Ni4PbMn3O12 (Im-3) / PBE+U / net magnetic moment μ 0.76 μB/atom
MnAl (Pm-3m) / DFT-PBE / net magnetic moment μ 0.93 μB/atom
SrMn2BiO6 (I4mm), -3.6% uniaxial strain along [100] / DFT (r2SCAN) / net magnetic moment μ 0.70 μB/atom
intermetallic MnFe5 (P-3m1) / DFT (LDA) / net magnetic moment μ 1.79 μB/atom
MoCrS6 (Fm-3m) / DFT-PBE / net magnetic moment μ 0.16 μB/atom
RuNbO4 (ruthenium niobium oxide) (Cmmm) / DFT-PBE / net magnetic moment μ 0.17 μB/atom
YNi5 (P6/mmm) / DFT-PBE / net magnetic moment μ 0.21 μB/atom
CrMoC (chromium molybdenum carbide) (P3m1), using the HfMoC cell parameters / WC / net magnetic moment μ 0.41 μB/atom
KFeBiTaO6 (P4mm) / DFT-PBE / net magnetic moment μ 0.38 μB/atom
intermetallic Fe2CoPd (P4/mmm), uniaxial strain ε = -0.8% along [100] / DFT-PBE / net magnetic moment μ 1.93 μB/atom
iron tribromide (R-3) / rVV10 / net magnetic moment μ 0.00 μB/atom
calcium iridate (Cmcm), -1% equibiaxial strain in (001) / DFT-PBE / net magnetic moment μ 0.16 μB/atom [experiment: unstrained CaIrO3 (Cmcm): saturation moment per atom = 0.008 μB (polycrystal, 5 K, SQUID magnetometry)]
CdMnS2 (cadmium manganese sulfide) (P3m1) / WC (remark: not the ground state) / net magnetic moment μ 1.25 μB/atom
Li2OsFeN6 (lithium osmium iron nitride) (R-3), at 4 GPa / DFT (LDA) / net magnetic moment μ 0.00 μB/atom
cubic pyrochlore Cd2Re2O7 / DFT-PBE / net magnetic moment μ 0.11 μB/atom
LiCo3Fe3Ge4 (lithium cobalt iron germanide) (R3m), +0.5% equibiaxial strain in (11-20) / DFT-PBE / net magnetic moment μ 0.54 μB/atom
L10 iron platinum, -0.5% equibiaxial strain in (001) / PW91 / net magnetic moment μ 1.56 μB/atom [experiment: unstrained FePt (P4/mmm): net moment = 1.7 μB/atom]
FeRu (Pm-3m), +2% biaxial strain in the (001) plane / DFT (r2SCAN) / net magnetic moment μ 0.00 μB/atom
NiBi2PbO6 (nickel bismuth lead oxide) (R3) / PBE+U / net magnetic moment μ 0.20 μB/atom
intermetallic LuTiCo11 (Imm2) / DFT-PBE / net magnetic moment μ 1.15 μB/atom
RuMn3N (ruthenium manganese nitride) (C2) / DFT-PBE (remark: not the ground state; doubtful) / net magnetic moment μ 0.70 μB/atom
A-gadolinium sesquioxide, uniaxial strain ε = +1.6% along [0001] / DFT-PBE / net magnetic moment μ 2.80 μB/atom
Nb3VO8 (niobium vanadium oxide) (Cmmm) / DFT-PBEsol / net magnetic moment μ 0.26 μB/atom
Sr2TiRuO6 (strontium titanium ruthenium oxide) (P4/mbm) / DFT (r2SCAN) / net magnetic moment μ 0.20 μB/atom